First-principles data

compound, space group, case, observed, functional, remark, result
ZnCdMg2Te4, "I-42m, No. 121", under biaxial strain of -2% in the (001) plane, -, M08-SO, -, calculated smallest direct gap 3.665 eV
TlSe-type GaInSe2, -, "uniaxial strain ∥ [110]: +2.4%, transverse dimensions constant", -, hybrid DFT (HSE06), -, "calculated smallest direct gap 0.418 eV; energy relative to the unstrained cell 1.820 meV/atom; uniaxial stress, positive in tension 0.901 GPa"
magnesium telluride, "P42/mnm, No. 136", uniaxial [100] strain of +1%, "unstrained MgTe (zincblende, F-43m): band gap = 3.4 eV (direct, low temperature)", RS-DDH, -, calculated smallest direct gap 3.587 eV; median energy of the optical transitions 6.165 eV
M'-yttrium tantalate, -, +2.4% shear deformation between [010] and [001], unstrained YTaO4 (C2/c): band gap = 5.0 eV (transmittance), optB88-vdW, -, calculated smallest direct gap 4.515 eV
Sr2ScAuO6, Fm-3m, -, -, DFT (r2SCAN), -, calculated smallest direct gap 1.891 eV
TaCrSr2O6, "P4/mbm, No. 127", antiferromagnetic order between adjacent (100) planes, -, B1WC, -, calculated smallest direct gap 2.317 eV; largest spin moment on one atom 2.725 μB
Pb5Sr3O8, "Cm, No. 8", -, -, DFT-LDA, -, calculated smallest direct gap 1.801 eV
NiPbH6, R-3m, "+2.4% biaxial strain in the (10-10) plane, other dimensions held", -, hybrid DFT (HSE06), -, "calculated smallest direct gap 3.225 eV; energy relative to the unstrained cell 2.685 meV/atom; mean in-plane stress, positive in tension 2.263 GPa"
Sn2HfS6, "P-31m, No. 162", -, -, evGW0@r²SCAN, -, calculated smallest direct gap 2.023 eV
rocksalt strontium oxide, -, -, "smallest direct gap = 5.79 eV (NaCl structure, 2 K, at X)", hybrid DFT (HSE06), -, calculated smallest direct gap 4.879 eV
Bi2ZnO4, "C2/m, No. 12", -, -, HISS, -, calculated smallest direct gap 3.659 eV
C10H8Cl2F2N2Pt, P-1, -, -, HSE06+D3(BJ), -, calculated smallest direct gap 3.749 eV
SnBaK2I6, "R3, No. 146", -, -, vdW-DF-C09, -, calculated smallest direct gap 2.931 eV
Cu3InSe2, "C2/m, No. 12", -, -, HISS, -, calculated smallest direct gap 1.131 eV
C18H10I2N2, "P21/c, No. 14", -, -, HISS, -, calculated smallest direct gap 3.201 eV; hole mass (harmonic mean over directions) 2.287 m_e
perovskite potassium zinc fluoride, -, under biaxial strain of -1.2% in the (110) plane, -, WC, -, calculated smallest direct gap 5.572 eV
C3H6N2S, "P21/c, No. 14", -, -, PBEsol+D3(BJ), "doubtful: the cells may differ in a second way, such as a distortion that only some of them made, so their differences needn't come from the stated change", calculated smallest direct gap 3.506 eV
Cs2InH5, P4/mmm, +2% uniaxial strain along [110], -, hybrid DFT (HSE06), -, "calculated smallest direct gap 2.915 eV; hole mass (harmonic mean over directions) 0.802 m_e; energy relative to the unstrained cell 0.339 meV/atom; uniaxial stress, positive in tension 0.297 GPa"
Al7P6Sb, Cm, +1.5% uniaxial strain along [010], -, DSH, -, calculated smallest direct gap 1.473 eV
HgZnCdMgTe4, "Pmm2, No. 25", -, -, hybrid DFT (HSE06), -, calculated smallest direct gap 1.472 eV
AgSO3, P21/m, -, -, B1WC, -, calculated smallest direct gap 2.689 eV
Ga2CuPSe2, "I-4m2, No. 119", -, -, DFT-LDA, doubtful: the gap is so narrow that the bands may be crossed or inverted, calculated smallest direct gap 0.117 eV
lead metasilicate, "Amm2, No. 38", -, -, DFT (r2SCAN), -, calculated smallest direct gap 1.814 eV
PbZnKCs, "Ama2, No. 40", at the lattice parameters of CsKCdPb, -, B1WC, -, calculated smallest direct gap 1.025 eV